formula; symmetry; system; measured; theory; remark; result
monoclinic Co5Ni3Al18 intermetallic; Cm, #8; -; -; DFT (PBE); -; average volume per atom 14 Å³/atom
tetragonal titanium hydride (Ti4H5); P-42m, #111; -; -; DFT (LDA); -; mean density of states in a window of roughly ±0.2 eV centred on EF 0.550 states/eV per atom
half-Heusler ScNiSb; F-43m, #216; -; -; DFT (LDA); -; "polycrystalline shear modulus in the Voigt-Reuss-Hill approximation 78.89 GPa; polycrystalline Young's modulus (Hill) 197.3 GPa; elastic tensor component C11 240.8 GPa; elastic tensor component C12 77.09 GPa; elastic tensor component C44 76.97 GPa"
monoclinic titanium niobium oxide (TiNbO4); P21/c, #14; -; -; SevenNet-0 (machine-learned potential); -; "polycrystalline shear modulus in the Voigt-Reuss-Hill approximation 80.59 GPa; polycrystalline Young's modulus (Hill) 218.3 GPa"
monoclinic NiAl5 intermetallic; C2/m, #12; under uniaxial strain of -4.5% in the [100] direction, other dimensions fixed; -; DFT (PBE); -; "mean density of states in a window of roughly ±0.2 eV centred on EF 0.350 states/eV per atom; strain energy Es 16.89 meV/atom; σ (uniaxial, tension positive) -8.665 GPa"
monoclinic indium gallium aluminum antimonide (InGa2Al3Sb6); Cm, #8; -; -; DFT (PBEsol); -; "density ρ 4.931 g/cm³; average distance from each atom to its closest neighbor 2.666 Å; lattice parameter along the a axis 14.55 Å; unit-cell parameter b 4.394 Å; lattice parameter c 12.41 Å; β (conventional cell) 115.2 deg"
orthorhombic Ti2NbWCo8 intermetallic; Pmm2, #25; +2% equibiaxial strain in (010); -; DFT (PBE); -; net spin moment 0.2 μ_B/atom
hexagonal Ti3Co3GeSi2; P-6, #174; -; -; WC; doubtful: it includes the strain energy of another functional's geometry; E_form -0.8 eV atom⁻¹
orthorhombic ordered Sn0.5Ge0.25Si0.25; Pmm2, #25; +0.5% equibiaxial strain in (001); -; WC; -; calculated electronic band gap 0.0 eV
orthorhombic osmium tin selenide (OsSnSe); Pmn21, #31; -; -; vdW-DF-cx; without LO-TO splitting; maximum zone-center phonon frequency (no LO-TO splitting) 270 cm⁻¹
rhombohedral lead mercury telluride (Pb3HgTe4); R3m, #160; -; -; r²SCAN+rVV10; doubtful; electron band mass 0.14 m_0
monoclinic Pt3PdGe2Si2; Pm, #6; -; -; PW91; -; mean density of states in a window of roughly ±0.2 eV centred on EF 0.262 states/eV per atom
monoclinic ordered YTa0.5Nb0.5O4; C2, #5; +2% equibiaxial strain in (001); -; HSE06@PBE; -; calculated electronic band gap 5.7 eV
ZrCu2Cd; Fm-3m; -; -; MACE-MPA-0 (machine-learned potential); -; "longitudinal sound speed in the polycrystalline material 4.664 km s⁻¹; S-wave velocity of the polycrystalline material 2.468 km s⁻¹; Debye temperature derived from elastic moduli 322.1 K"
trigonal ordered WTaSe3.5Te0.5; P3m1, #156; -; -; PBE+D3(BJ); -; average volume per atom 21 Å³/atom
GaAlPAs; P3m1; -1% biaxial strain in the (0001) plane; -; DFT (PBEsol); -; "mh* (harmonic average over directions) 0.211 m_0; strain energy Es 2.575 meV/atom; mean in-plane stress (negative in compression) -1.860 GPa"
hcp copper; -; -; Cu (Fm-3m): volume = 11.81 Å³/atom (diffraction); DFT (LDA); -; average volume per atom 11 Å³/atom
Mg2GeSiN4; Pc; -; -; DFT (PBEsol); -; mean Mg-site bond distance (CN = 4) 2.089 Å
B2 MnAu; Pm-3m; +3% biaxial strain in the (111) plane; -; AM05; -; mean density of states in a window of roughly ±0.4 eV centred on EF 0.587 states/eV per atom
cubic ordered Ba0.5Sr0.5WO3; Fm-3m, #225; -; -; DFT (PBEsol); -; E_form -2.5 eV atom⁻¹
monoclinic magnesium zinc oxide (MgZn2O3); Cm, #8; biaxially strained by +2% in the (010) plane, cell otherwise fixed; -; DFT (PBE); -; "mh* (harmonic average over directions) 0.673 m_0; strain energy Es 7.661 meV/atom; mean in-plane stress (negative in compression) 5.096 GPa"
tetragonal GeTiO4; P-421m, #113; lattice parameters set to HfTiO4 values; -; DFT (PBE); -; electron band mass 2.11 m_0
hexagonal barium titanium sulfide; P63/mmc, #194; -; -; DFT (PBE); -; E_form -1.7 eV atom⁻¹
rhombohedral Ba2CdB6O12; R-3, #148; -; band gap = 4.59 eV (powder, UV-vis-NIR diffuse reflectance); DFT (PBE); -; calculated electronic band gap 4.3 eV